First-principles data

At the DFT-PBEsol level, Cs2SnGeI6 (R3m, no. 160) (uniaxial strain ∥ [11-20]: +2%, transverse dimensions constant) shows a computed Eg of 0.29 eV. Measurements on Cs2SnGeI6 (alloy, R3m) find a band gap of 1.5 eV (film, optical absorption).

At the DFT-PBEsol level, MgAu2Ga (Fm-3m, no. 225) (under biaxial strain of +0.8% in the (001) plane) (remark: doubtful: the k-mesh, or the interpolation on it, may be too coarse) shows an E_strained − E_unstrained of -0.584 meV/atom and a direction-averaged in-plane stress σip (positive for tension) of -0.195 GPa.

According to evGW0@r2SCAN, Ag2InF5 (Cmcm, no. 63) (under biaxial strain of +1% in the (010) plane) has a computed min. direct gap of 4.485 eV.

At the DFT-HSE06 level, Pb2Bi2S5 (P3m1, no. 156) (P3m1 ordering, 21% unlike pairs) (remark: doubtful: it includes the strain energy of another functional's geometry) shows an energy measured from that of the P-3m1 ordering with an unlike-pair fraction of 29% of 86.14 meV/atom.

At the SevenNet-0 (machine-learned potential) level, PbMn2SeTe2 (P3m1, no. 156) (remark: not the ground state; without LO-TO splitting) shows a top zone-centre optical mode of 194 1/cm.

According to DD-RSH-CAM, Mg2LaTaO6 (R-3, no. 148) (+1% axial strain in the [11-20] direction) has a computed min. direct gap of 7.085 eV.

According to r2SCAN+rVV10, TiAlN2 (P3m1, no. 156) has an electronic density of states near the Fermi level (within about 0.4 eV) of 0.433 states/eV per atom.

According to DFT-r2SCAN, delafossite YCuO2 (R-3m, no. 166) (under biaxial strain of +1% in the (0001) plane) has a volume of 15.6 A^3/atom.